1. wolframite-type iron orthovanadate: r2SCAN+U crystal density 4.76 g/cm^3, energy relative to the most stable decomposition products 31 meV/atom; vs experimental value: FeVO4 (P-1): density = 3.68 g/cm³
2. Ag2InGaSe4 (I-4): DFT-HSE06 net magnetic moment μ 0.0 μ_B/atom
3. Na3BP2 (P21/c): r2SCAN+rVV10 volume per atom 22 Å³ per atom; vs experimental value: volume = 23.12 Å³/atom (diffraction)
4. KGeSiH (P-3m1): DFT-r2SCAN calculated Kane energy at the minimum direct band gap 13.91 eV, calculated offset of the absorption edge above Eg 0.01 eV
5. Na2MgSiS4 (Pc): DFT-r2SCAN hydrostatic piezoelectric charge coefficient 12.6 pC/N, max. piezoelectric shear coefficient d_shear 56.1 pC/N, maximum thickness-shear mode (TSM) coupling k² 25.0 %
6. HfTaB4 (P6/mmm): r2SCAN+rVV10, for the best-conducting or the mean polarisation lowest plasmon energy (best-conducting or mean polarization) 23.14 eV
7. Lu2YS4 (Cmmm): DFT-PBEsol crystal density 6.21 g/cm^3, electronic density of states at the Fermi level N(EF) 0.22 per eV per atom
8. Mn3SnTe4 (R-3m): r2SCAN+rVV10, averaged at 300 K ⟨mh*⟩ 0.37 m_0